* MnBeTe$_{2}$ (I$\bar{4}$2d, No. 122): WC (remark: not the ground state) calculated band gap E$_{g}$ 0.2 eV
* WTaC$_{2}$ (Imm2, No. 44): MACE-MPA-0 (machine-learned potential) average volume per atom 11 A^3/atom
* Pt$_{4}$FeMn$_{3}$ (P4/mmm, No. 123): r2SCAN meta-GGA (remark: not the ground state) calculated band gap E$_{g}$ 0.0 eV
* NiIr$_{7}$ (Fm$\bar{3}$m, No. 225), +3% uniaxial strain along [110], other dimensions held: DFT (PBEsol) magnetic moment per atom 0.3 μB/atom
* ordered TaSe$_{0.25}$S$_{2.75}$ (Pm, No. 6), -2% biaxial strain in the (010) plane: HSE06+D3(BJ) calculated band gap E$_{g}$ 0.5 eV
* In$_{5}$RhSc (P4/mmm, No. 123): PET-MAD-S 1.6 (machine-learned potential) min. optical phonon freq. at Γ (imag. as negative) 70.42 cm⁻¹
* Ga$_{2}$Ti$_{6}$P (P$\bar{6}$2m, No. 189): DFT (PBEsol) average volume per atom 15 A^3/atom
* IrNbSi (Pnma, No. 62), on the lattice of ZrIrSi: optB88-vdW near-Fermi-level density of states (DOS, window half-width ≈ 0.4 eV) 0.490 states/eV per atom
* BaMn2F6 (P-31m): DFT (PBEsol) second-order elastic constant C$_{44}$ 28.23 GPa, maximum site-projected spin moment 4.549 μB, magneto-crystalline anisotropy energy per atom (positive values indicate an easy axis) 0.003 meV/atom, K$_{u}$ 0.025 MJ/m³, orbital magnetic moment of the most magnetic element 0.000 μB, ν (Hill average) 0.362
* Cu3Au-type Ir$_{3}$Ta: OFR2 average volume per atom 15 A^3/atom [experiment: volume = 14.70 Å³/atom (diffraction)]
* ordered WPbS$_{2.5}$Se$_{1.5}$ (P3m1, No. 156), at 1.5 GPa: r2SCAN+rVV10 unit cell dimension a 3.547 Å, lattice parameter c 23.64 Å, theoretical density 7.600 g cm⁻³, mean nearest-neighbour (NN) spacing 2.581 Å, shortest center-to-vertex distance in the W coordination polyhedron 2.468 Å, d$_{max}$ from W to its first coordination shell 2.574 Å
* AlIr$_{6}$Zn$_{5}$ (Immm, No. 71), -2% uniaxial strain along [100]: HSE06 hybrid DFT calculated band gap E$_{g}$ 0.0 eV
* AlFe$_{3}$Ti$_{2}$ (P4/mmm, No. 123), +2% uniaxial strain along [001]: rMS-RPBEl near-Fermi-level density of states (DOS, window half-width ≈ 0.2 eV) 0.709 states/eV per atom, energy relative to the unstrained structure 4.014 meV/atom, uniaxial stress (+ tensile, − compressive) 5.953 GPa
* SnGeO3 (P21/m): rev-vdW-DF2 (remark: doubtful: it relaxed to a cell whose proportions differ from the given one's by over 8%) average volume per atom 14 A^3/atom
* WMo3S2Te6 (Imm2), +1% biaxial strain in the (010) plane: r2SCAN+rVV10 unit cell dimension a 3.478 Å, b 28.13 Å, lattice parameter c 5.999 Å, theoretical density 7.364 g cm⁻³, mean nearest-neighbour (NN) spacing 2.625 Å, shortest center-to-vertex distance in the Mo coordination polyhedron 2.439 Å
* WMnZr$_{10}$ (P$\bar{1}$, No. 2): r2SCAN meta-GGA average volume per atom 21 A^3/atom